DFT results

r2SCAN meta-GGA run on PbLaO2F (space group P2_1/m) finished: formation energy = -2.94 eV per atom
r²SCAN+D4 run on PNS (space group P3_2) (remark: without LO-TO splitting) finished: highest optical phonon frequency at Γ = 1212 cm-1
DFT (PBEsol) run on SrMg2Ag4 (space group I4/mmm) finished: C44 = 17.59 GPa, Poisson's ratio (Voigt–Reuss–Hill average) = 0.325, polycrystalline longitudinal elastic wave velocity v_l = 3.761 km s⁻¹, polycrystalline transverse sound velocity = 1.916 km s⁻¹, θ_D from elastic constants = 233.1 K
GAM run on ordered In0.5Al0.25Ga0.25As0.5Sb0.5 (space group Pm) finished: cell volume per atom = 31.0 Å^3/atom
vdW-DF3-opt1 run on B11 TiAu finished: cell volume per atom = 16.6 Å^3/atom [expt.: TiAu (Pm-3m): volume = 17.23 Å³/atom (diffraction)]
MACE-MPA-0 (machine-learned potential) run on Hf2TiRuN4 (space group P2/m) finished: cell volume per atom = 10.7 Å^3/atom
HSE06 hybrid DFT run on cubic perovskite BZO, [110], [001] shear strain component = +1.5% finished: computed direct band gap = 4.836 eV [expt.: unstrained BaZrO3 (cubic perovskite, Pm-3m): smallest direct gap = 4.89 eV (UV-visible transmittance)]
HSE06 hybrid DFT run on ScAl2B2N5 (space group Imm2) finished: mass density = 3.508 g/cc, mean distance to the closest neighbouring atom = 1.709 Å, lattice parameter a = 2.902 Å, b-axis lattice constant = 14.36 Å, cell length c = 4.329 Å, average Sc-site bond length (4 nearest neighbors) = 2.047 Å
vdW-DF2 run on AlB2N2P (space group I-4m2) finished: formation energy = -0.66 eV per atom
DFT (PBEsol) run on Na2HgO2 (space group I4/mmm), uniaxially strained by -1.5% along [100] finished: strain energy per atom = 0.915 meV per atom, tension-positive uniaxial stress = -1.089 GPa
HSE06 hybrid DFT run on Hf3Mn2Pd (space group P4/mmm) finished: cell volume per atom = 16.5 Å^3/atom
DFT (PBEsol) run on CuInSiSe4 (space group I-4) finished: wavenumber of the lowest-lying optical phonon at the Brillouin zone centre (negative if imaginary) = 62.10 cm-1
DFT-LDA run on Heusler ScCo2Sn, at 15 gigapascals finished: computed VBM–CBM gap = 0.00 eV
DFT (PBEsol) run on CaPdGa2Ge (space group I4mm) finished: electronic DOS in a window of about ±0.2 eV centered on the Fermi energy = 0.332 states/eV per atom, G_H = 30.19 GPa, E_VRH = 80.36 GPa, C11 = 111.9 GPa, C12 = 38.89 GPa, C13 = 76.03 GPa
DFT (PBEsol) run on magnesium hexafluorotitanate (space group Fm-3m) finished: B_0 = 83 GPa
PET-MAD-S 1.6 (machine-learned potential) run on Au2AgAl (space group P4/mmm) finished: G_H = 23.81 GPa, E_VRH = 66.56 GPa, C11 = 121.4 GPa, C12 = 101.8 GPa, C13 = 101.2 GPa, C33 = 126.2 GPa